Calculated properties

With GLLB-SC, we obtain for Li8PbO6 [R-3] (remark: doubtful) a harmonic average of the effective mass of holes over crystal directions of 2.222 m₀.

Calculations on SnGe2Si3N8 [Pm] with DFT (PBEsol) yield a computed E_gap of 2.48 eV.

Calculations on Li6O2ClBr [P4/mmm] ((001)-plane biaxial strain: -1%) with TPSS (remark: doubtful) yield a harmonic average of the effective mass of holes over crystal directions of 1.140 m₀.

With optB88-vdW, we obtain for InNaBr4 [P3m1] (-1.5% strain applied along the [11-20] axis) an E_strained − E_unstrained of 0.309 meV atom⁻¹ and a uniaxial stress (tension positive) of -0.266 GPa.

With DFT (PBEsol), we obtain for W2GeSiO8 [Cmm2] an average volume per atom of 9.8 Å3/atom.

Calculations on In14Tl2Ru7Gd2 [Cmmm] with PBE+U yield a max. atomic spin moment m_s of 6.930 Bohr magnetons.

Calculations on NbWS2Te2 [P-6m2] with r2SCAN meta-GGA yield a mean density of states in a window of roughly ±0.2 eV centred on E_F of 0.658 states/eV per atom.

Calculations on NbTaTi2O8 [Pm] ((100)-plane biaxial strain: +2.4%) with DFT (PBEsol) yield an a of 4.578 Å, a lattice parameter b of 3.033 Å, a lattice constant c of 9.704 Å, a D_calc of 6.131 g cm⁻³, a ⟨d_NN⟩ of 1.971 Å and a minimum first-shell coordination distance d_min of O of 1.937 Å.

Calculations on SbBN2 [P-3m1] (uniaxial strain ∥ [0001]: +4.5%, transverse dimensions constant) with HSE06@PBE yield a computed E_gap of 2.37 eV.

Calculations on cubic perovskite AlLaO3 ((111)-plane biaxial strain: +1%) with r2SCAN meta-GGA (remark: doubtful) yield a harmonic average of the effective mass of holes over crystal directions of 0.926 m₀.

With DFT (PBEsol), we obtain for PbSnGe2 [P-4m2] ((110)-plane biaxial strain: -1%) an a of 4.389 Å, a lattice constant c of 6.148 Å, a D_calc of 6.607 g cm⁻³, a ⟨d_NN⟩ of 2.667 Å, a minimum first-shell coordination distance d_min of Pb of 2.705 Å and a maximum first-shell bond length around lead of 2.705 Å.

With DFT (PBE), we obtain for CuAl [Pm-3m] (P = 8 GPa) an average volume per atom of 12.6 Å3/atom. When CuAl (C2/m) at ambient pressure is measured, the volume is 14.03 Å³/atom (diffraction).

With DFT (PBE), we obtain for Mo3Fe5 [Im-3m] ((111)-plane biaxial strain: +2.4%) an a of 5.997 Å, a D_calc of 8.742 g cm⁻³, a ⟨d_NN⟩ of 2.525 Å, a minimum first-shell coordination distance d_min of Mo of 2.525 Å, a maximum first-shell bond length around molybdenum of 2.620 Å and a (111) out-of-plane strain of -1.787 %.

With r2SCAN meta-GGA, we obtain for AlInS3 [P6_3/mmc] an average electron effective mass of 0.17 m₀.

Calculations on Ga2BiLaO6 [P4/mmm] with SevenNet-l3i5 (machine-learned potential) yield a stiffness matrix element C44 of 94.09 GPa, a ν_VRH of 0.299, a longitudinal sound velocity v_l (polycrystalline) of 6.035 km s⁻¹, a transverse sound velocity v_t of the polycrystalline aggregate of 3.229 km s⁻¹ and a Debye temperature Θ_D from the average sound velocity of 469.9 K.

With DFT-LDA, we obtain for cubic NbAgO3 a wavenumber of the lowest-lying optical phonon at the Brillouin zone centre (negative if imaginary) of -148.7 cm⁻¹.

With DFT (PBEsol), we obtain for Hg2Zn2Se3Te [Pm] (+2.4% strain applied along the [100] axis) an E_strained − E_unstrained of 3.650 meV atom⁻¹ and a uniaxial stress (tension positive) of 1.848 GPa.

Calculations on Al3SbAs2 [P3m1] ((0001)-plane biaxial strain: -4.5%) with GLLB-SC yield a computed E_gap of 0.57 eV.

With DFT (PBEsol), we obtain for 1T-TiLiSe2 [P-3m1] a basal-plane resistivity scaling figure of merit (ρ_0λ) of 11.71 10⁻¹⁶ Ω m² and a ρλ along the c-axis of 40.76 10⁻¹⁶ Ω m².

Calculations on Sn4Li9 [P6_3/mmc] with MACE-MPA-0 (machine-learned potential) yield an average volume per atom of 19.0 Å3/atom.

Calculations on Al2InSb3 [P3m1] with PBEsol+D3 yield an average volume per atom of 30.9 Å3/atom.

Calculations on TiIr3O8 [P2/m] with DFT-LDA yield a minimum first-shell coordination distance d_min of Ti of 1.950 Å and a maximum first-shell bond length around titanium of 1.971 Å.

Calculations on Mo3ZnN [Pm-3m] with PET-OMat-S (machine-learned potential) yield a longitudinal sound velocity v_l (polycrystalline) of 6.533 km s⁻¹, a transverse sound velocity v_t of the polycrystalline aggregate of 3.453 km s⁻¹ and a Debye temperature Θ_D from the average sound velocity of 479.8 K.

Calculations on SnCd2Se2Te [P3m1] (P = 1.5 GPa) with DFT (PBE) yield a mean density of states in a window of roughly ±0.2 eV centred on E_F of 0.135 states/eV per atom.

Calculations on Cu2O [Pn-3m] with HSE06 hybrid DFT yield a computed lowest direct bandgap of 1.956 eV. Experiment gives it a band gap of 2.17 eV (cuprite).

With PBE+D3(BJ), we obtain for NiPtTe2 [R3m] ((0001)-plane biaxial strain: +0.5%) a (0001) out-of-plane strain of -0.676 %.

With LDA+U, we obtain for Mn2SrBaO6 [P-6m2] (+1.2% strain applied along the [1-100] axis) (remark: not the ground state) a magnetic moment per atom of 0.60 μB per atom.

Calculations on alumotantite (TaAlO4) ((100) in-plane biaxial strain of -3%, no out-of-plane cell relaxation) with DFT (PBE) yield an average in-plane stress (tensile positive) of -18.64 GPa.

With DFT (PBEsol), we obtain for Ni2PBr [P-6m2] an a of 3.333 Å, a lattice constant c of 6.125 Å, a D_calc of 6.432 g cm⁻³ and a ⟨d_NN⟩ of 2.366 Å.

Calculations on AuRbC2N2 [R-3] with DFT (PBE) yield an E_form of -0.16 eV per atom.

With r2SCAN meta-GGA, we obtain for MoW3VC4N [Cm] (+2.25% strain applied along the [100] axis) an a of 12.55 Å, a lattice parameter b of 2.878 Å, a lattice constant c of 5.709 Å, a D_calc of 12.30 g cm⁻³, a ⟨d_NN⟩ of 2.161 Å and a minimum first-shell coordination distance d_min of Mo of 2.168 Å.

With r2SCAN meta-GGA, we obtain for HfTaSi2 [Pmm2] (at 2.5 GPa) an average volume per atom of 16.2 Å3/atom.